DFT results

CsSbTe₂ (R3m, rhombohedral)
functional: HSE06
remark: doubtful
hole effective mass (harmonic mean over directions): 1.332 mₑ

C₇H₅Br₂NO₂ (P1̄, triclinic), -2% [001] uniaxial strain
functional: optB88-vdW
hole effective mass (harmonic mean over directions): 2.871 mₑ

BaC2 (C2/m), on the lattice of CaC2
functional: r2SCAN
hole effective mass (harmonic mean over directions): 1.184 mₑ

MgLa2SiO6 (R-3), -3.6% biaxial strain in the (0001) plane
functional: HSE06
remark: doubtful
hole effective mass (harmonic mean over directions): 1.743 mₑ

double perovskite tricalcium tungstate, uniaxial strain ∥ [100]: +2.4%, transverse dimensions constant
functional: PBEsol
remark: doubtful
hole effective mass (harmonic mean over directions): 3.770 mₑ

2H-WSe2 (P63/mmc), +3.38% shear strain between [1-100] and [11-20]
functional: GFN1-xTB (tight binding)
hole effective mass (harmonic mean over directions): 0.770 mₑ
strain-induced change in total energy: 5.323 meV per atom
shear stress component: 2.671 GPa
experiment: WSe2 (2H (Bernal-stacked) bilayer, P63/mmc): hole mass = 0.38 m_e (few layers, 2 layers, scanning SET compressibility)

LiNbRhIn (F4̄3m, cubic)
functional: r2SCAN
hole effective mass (harmonic mean over directions): 0.309 mₑ
Hill shear modulus: 69.93 GPa
Hill Young's modulus E_H: 181.4 GPa
C11: 212.1 GPa
C12: 117.8 GPa

C₄H₇N₃Te₂ (P2₁/c, monoclinic)
functional: rVV10
remark: doubtful: the gap is so narrow that the bands may be inverted
hole effective mass (harmonic mean over directions): 0.459 mₑ

Ba₂LaTaO₆ (P2₁/c, monoclinic), under +6.75% shear between [001] and [010]
functional: r2SCAN
remark: doubtful
hole effective mass (harmonic mean over directions): 2.030 mₑ

C3H3BrN2O3 (P21/m), -0.5% biaxial strain in the (001) plane
functional: LDA
remark: doubtful
hole effective mass (harmonic mean over directions): 2.865 mₑ

GeSn₄S₇Se₃ (P3m1, trigonal)
functional: r²SCAN+rVV10
hole effective mass (harmonic mean over directions): 0.572 mₑ

CI₃F₃Si (C2/m, monoclinic)
functional: r²SCAN+D3(BJ)
hole effective mass (harmonic mean over directions): 1.667 mₑ

magnesium acetylide (MgC₂) (P4₂/mnm, tetragonal), +1.5% (110) biaxial strain, out-of-plane dimension fixed
functional: rSCAN
remark: doubtful
hole effective mass (harmonic mean over directions): 1.509 mₑ

La₂GeBr₂ (P3̄m1, trigonal)
functional: LDA
remark: doubtful: the gap is so narrow that the bands may be inverted
hole effective mass (harmonic mean over directions): 0.864 mₑ

cubic barium titanate, P = 8 GPa
functional: LDA
remark: doubtful
hole effective mass (harmonic mean over directions): 1.086 mₑ

sulfuryl chloride (SO₂Cl₂) (Fdd2, orthorhombic), P = 1 GPa
functional: HSE06+D3
remark: doubtful
hole effective mass (harmonic mean over directions): 6.205 mₑ